Simulation summary

When ordered Hf0.5Zr0.5B (space group No. 123) is calculated with DFT-LDA, the DOS within ~0.2 eV of E_F is 0.571 states/eV per atom and the Fermi velocity averaged over the Fermi surface is 6.458 10⁵ m/s.
We ran DFT (PBEsol) on Co2InSb (space group No. 12) (-4.5% biaxial strain in the (100) plane) and found that its cell length a is 12.83 angstrom, its cell length b is 3.955 angstrom, its c is 4.874 angstrom, its density is 9.632 g/cm³, its average nearest-neighbor distance is 2.480 angstrom and its shortest Sb–neighbor distance in the first coordination shell is 2.471 angstrom.
We ran PET-OMat-S (machine-learned potential) on As3N5 (space group No. 44) (remark: without LO-TO splitting) and found that its ω_max(Γ) is 918 cm⁻¹.
We ran DFT (PBEsol) on orthorhombic PtSi (space group Pnma) (+3% uniaxial strain along [001], other dimensions held) and found that its DOS within ~0.2 eV of E_F is 0.257 states/eV per atom, its energy relative to the unstrained structure is 11.80 meV/atom and its longitudinal stress in uniaxial tension (+) or compression (−) is 8.111 GPa.
When Sn2GePb (space group Pmm2) is calculated with PET-MAD-S 1.6 (machine-learned potential), the enthalpy of formation is 0.11 eV atom⁻¹.
We ran DFT (PBEsol) on W2MoCrN4 (space group P-3m1) (-1% uniaxial strain along [0001]) (remark: doubtful) and found that its calculated VBM–CBM gap is 0.00 eV.
When ordered WS1.75Te0.25 (space group No. 8) (+1.6% uniaxial strain along [100], other dimensions held) is calculated with GFN1-xTB (tight binding), the electron effective mass m* is 0.96 m₀.
When YGaAlN3 (space group Imm2) is calculated with DFT (PBE), the electron effective mass m* is 0.18 m₀.
When ordered In0.5Ga0.25Al0.25N (space group No. 40) is calculated with DFT (PBE), the average volume per atom is 13.5 Å³/atom.
We ran DFT (PBEsol) on HfZr2GeO8 (space group Amm2) and found that its electron effective mass m* is 0.60 m₀.
We ran Stillinger-Weber (force field) on ordered Hg0.25Zn0.75S (space group No. 156) and found that its softest optical mode frequency at q = 0 (negative if unstable) is 45.34 cm⁻¹.
When ordered Mg0.5Zn0.5O (space group No. 6) (+1% biaxial strain in the (010) plane) is calculated with GLLB-SC, the calculated lowest direct bandgap is 3.829 eV. As measured, Mg0.5Zn0.5O (alloy, P63mc) has a band gap of 4.5 eV (film).
We ran DFT (PBE) on D022 NbAl3 (space group I4/mmm) (at 1.5 GPa) and found that its relative volume variation is -1.146 %.
When Mg2Sn (space group Fm-3m) (on the lattice of Mg2Ge) is calculated with DFT-LDA, the calculated VBM–CBM gap is 0.00 eV. When unstrained Mg2Sn (antifluorite, Fm-3m) is measured, the band gap is 0.21 eV (298 K).
We ran DFT (PBEsol) on Pb3SnSTe3 (space group No. 123) (+0.5% biaxial strain in the (001) plane) and found that its average volume per atom is 31.3 Å³/atom.
We ran DFT (PBEsol) on cubic perovskite SrCoO3 (space group Pm-3m) and found that its cell length a is 3.777 angstrom, its density is 5.998 g/cm³, its average nearest-neighbor distance is 2.045 angstrom, its shortest O–neighbor distance in the first coordination shell is 1.888 angstrom and its longest O–neighbour distance in the first coordination sphere is 1.888 angstrom. In the lab, SrCoO3 (Pm-3m) shows a = 3.829 Å (cubic perovskite) and a density of 5.605 g/cm³ (perovskite, from unit-cell volume).
When HfTiGe2Si2 (space group F222) is calculated with PET-OMat-S (machine-learned potential), the enthalpy of formation is -0.43 eV atom⁻¹.
When W is calculated with CHGNet 0.3.0 (machine-learned potential), the modulus of rigidity (Hill average) is 53.58 GPa, the VRH Young's modulus is 150.6 GPa, the elastic tensor component C11 is 321.3 GPa, the elastic tensor component C12 is 235.7 GPa, the elastic tensor component C44 is 62.29 GPa and the Poisson's ratio from the Hill-averaged bulk and shear moduli is 0.405. In experiments on it, the shear modulus is 161 GPa (approximate value), the Young's modulus is 411 GPa (isotropic), the C11 is 501 GPa (cubic, single crystal, 293 K), the C12 is 206 GPa (single crystal), the C44 is 160.7 GPa (single crystal, 298 K) and the Poisson's ratio is 0.284 (bcc, 293 K).
We ran DFT (PBEsol) on TaNbCN (space group No. 156) and found that its DOS within ~0.2 eV of E_F is 0.506 states/eV per atom and its Fermi velocity averaged over the Fermi surface is 3.844 10⁵ m/s.
We ran DFT-LDA on GaScO3 (space group R-3) and found that its calculated lowest direct bandgap is 4.330 eV.
When BaAl2ZrO6 (space group No. 123) is calculated with HSE06@PBE, the calculated VBM–CBM gap is 3.60 eV.
When ordered NiGe0.25Si0.75 (space group No. 6) (+1% uniaxial strain along [100]) is calculated with SevenNet-0 (machine-learned potential), the average volume per atom is 12.6 Å³/atom.
We ran r²SCAN+D4 on LiInBr4 (space group No. 156) (remark: doubtful: the gap is so narrow that the bands may be inverted) and found that its electron effective mass m* is 0.43 m₀.
When ordered Si0.5Ge0.5 (space group No. 187) (-0.5% biaxial strain in the (10-10) plane) is calculated with Tersoff (force field), the energy relative to the unstrained structure is 0.626 meV/atom and the ⟨σ_∥⟩ (tension positive) is -0.949 GPa.